First-principles data

Formula	Space group	System	Functional	Remark	Result	expt.
TiMoS2Se2	P3m1, #156	uniaxial strain ∥ [11-20]: +1%	DFT-LDA	doubtful: the average over energy may be far from the value at the Fermi level itself, and can even change the other way	density of states within about 0.4 eV of the Fermi level 0.297 states/eV per atom	-
D022 TiAl3	I4/mmm, #139	-	GGA-PBEsol	-	lattice constant a 3.817 Å; lattice constant c 8.546 Å; density 3.436 g/cm³; mean distance to the nearest neighbour 2.699 Å; shortest distance from Al to another atom 2.699 Å	a = 3.849 Å (tetragonal), density = 3.3 g/cm³
In2Ge2O7	Fd-3m	-	GGA-PBEsol	-	volume 10.6 Å³/atom	In2Ge2O7 (C2/m): volume = 12.73 Å³/atom (300 K, diffraction)
Ga3SbN4	P3m1, #156	-	PET-MAD-S 1.6 (machine-learned potential)	-	lowest optical phonon at the zone centre (negative if imaginary) 49.41 cm⁻¹	-
zinc-blende GaBi	-	P = 4 GPa	PET-OMAD-S (machine-learned potential)	-	volume 29.2 Å³/atom	-
SbNb2AsO10	Pm, #6	under biaxial strain of +3.6% in the (001) plane, other dimensions fixed	r2SCAN meta-GGA	-	mean in-plane stress, positive in tension 11.33 GPa	-
TaNbAsP	Imm2, #44	biaxial ε∥ = -1.2%, (010) plane	SevenNet-0 (machine-learned potential)	-	energy relative to the unstrained cell 2.472 meV/atom; mean in-plane stress, positive in tension -1.980 GPa	-
HfSiO4	F-43m, #216	uniaxial strain ∥ [111]: -2.4%	HSE06@PBE	-	calculated smallest direct gap 6.385 eV	-
Mo5CrN6	C2/m, #12	under biaxial strain of -3% in the (001) plane, other dimensions fixed	GGA-PBEsol	-	mean distance to the nearest neighbour 2.069 Å; shortest distance from Mo to its first shell of neighbours 2.070 Å; longest distance from Mo to its first shell of neighbours 2.157 Å	-
alpha-CdIn2Se4	-	biaxial ε∥ = +0.5%, (001) plane	r2SCAN meta-GGA	-	volume 29.5 Å³/atom	-
Sc2InAl2N5	Immm, #71	P = 6 GPa	GGA-PBEsol	-	lattice constant a 3.063 Å; lattice constant b 4.380 Å; lattice constant c 15.21 Å; density 5.350 g/cm³; mean distance to the nearest neighbour 2.102 Å; shortest distance from N to its first shell of neighbours 2.058 Å	-
Pb2HfRuO6	I4/m	-	r2SCAN meta-GGA	-	density of states within about 0.2 eV of the Fermi level 0.279 states/eV per atom; spin polarisation near the Fermi level -100 %; largest spin moment on one atom 1.418 μB	-
FeNi2TeO6	R3, #146	biaxial ε∥ = -1%, (0001) plane	PET-OMat-S (machine-learned potential)	not the ground state	volume 10.9 Å³/atom	-
InB5N6	P-62m, #189	-	DFT-LDA	doubtful: it includes the strain energy of another functional's geometry	formation energy -1.15 eV/atom	-
TiPd2Cd	P4/mmm, #123	-	GGA-PBEsol	-	density of states within about 0.2 eV of the Fermi level 0.828 states/eV per atom; mean Fermi velocity 3.223 10⁵ m/s	-
NaSbTe2	P3m1, #156	-	LAK	doubtful	hole mass (harmonic mean over directions) 0.124 m_e	-
Ta2NbN3	P-6m2, #187	uniaxial strain ∥ [1-100]: -0.8%	GGA-PBE	-	calculated band gap 0.00 eV	-
Pb2ZrTiO6	P4mm, #99	uniaxial strain ∥ [001]: -3%	GW (G₀W₀@PBE)	-	calculated band gap 3.59 eV	-
Zr4C3N	R-3m, #166	-	GGA-PBE	doubtful: it includes the strain energy of another functional's geometry	formation energy -1.16 eV/atom	-
BaSr2Ru3O9	Cmmm, #65	biaxial ε∥ = -4.5%, (100) plane	SevenNet-l3i5 (machine-learned potential)	-	volume 12.3 Å³/atom	-
InGaAlP3	P3m1, #156	-	HSE06 hybrid DFT	-	calculated smallest direct gap 2.034 eV	-
Ba2ZrTiO6	P4/mmm	-2.4% biaxial strain in the (110) plane	WC	-	calculated band gap 2.15 eV	unstrained Ba2ZrTiO6 (alloy, Pm-3m): band gap = 3.3 eV (diffuse reflectance)
WSiAs	P4/nmm, #129	-	GGA-PBEsol	-	lowest optical phonon at the zone centre (negative if imaginary) 115.1 cm⁻¹	-
Rb3Cl2Br	P-3m1	on the lattice of Cs3Cl2Br	PBE0@PBE	-	calculated band gap 5.94 eV	-